Within DFT (PBEsol), tetragonal Mo₂Cr₅ (space group I4/mmm, no. 139) is found to have an E_f of 0.09 eV per atom.
tetragonal Ga₂Y (space group I4₁/amd, no. 141) was studied in GAM, where its E_f equals -0.45 eV per atom. When Ga2Y (P6/mmm) is measured, the formation enthalpy is -204.3 kJ/mol (powder, high-temperature direct synthesis calorimetry).
cubic W₂VTa (space group Fm-3m, no. 225) was studied in DFT (r2SCAN), where its E_f equals -0.04 eV per atom.
Within DFT (PBEsol), monoclinic GdSbSO₂ (space group Cm, no. 8) is found to have an E_f of -1.88 eV per atom.
Within PET-MAD-S 1.6 (machine-learned potential), trigonal Ir₇Ge₂Si₂ (space group P3m1, no. 156) is found to have an E_f of -0.15 eV per atom.
Lu2Zr2S7 (space group Fd-3m) was studied in SevenNet-0 (machine-learned potential), where its E_f equals -1.60 eV per atom.
hexagonal AlCoSc₃ (space group P6₃/mmc, no. 194) was studied in mBEEF (remark: doubtful: it includes the strain energy of another functional's geometry), where its E_f equals -0.25 eV per atom.
orthorhombic AlGa₃Zr₄ (space group Pmm2, no. 25) was studied in MS-B86bl, where its E_f equals -0.64 eV per atom.
Cd3HgS3Se (space group P4/mmm) was studied in PET-MAD-S 1.6 (machine-learned potential), where its E_f equals -0.56 eV per atom.
Within TPSS, cubic IrBa₃O₆ (space group Fm-3m, no. 225) (remark: doubtful: it includes the strain energy of another functional's geometry) is found to have an E_f of -1.98 eV per atom.
NaAuI6 (space group P-1) was studied in r²SCAN+SOC, where its E_f equals -0.59 eV per atom.
Within DFT (PBEsol), tetragonal CdCu₂Cl₄ (space group I-42m, no. 121) is found to have an E_f of -0.69 eV per atom.